Calculated properties

r²SCAN run on tetragonal SrCuSeF [P4/nmm] finished: calculated energy gap = 1.8 eV; vs observed: SrCuSeF (P4/nmm): optical gap 2.8 eV (at an unstated temperature, by optical transmission, on a film)
TM run on trigonal AlBP2 [P3m1], 1.5 GPa finished: calculated energy gap = 0.3 eV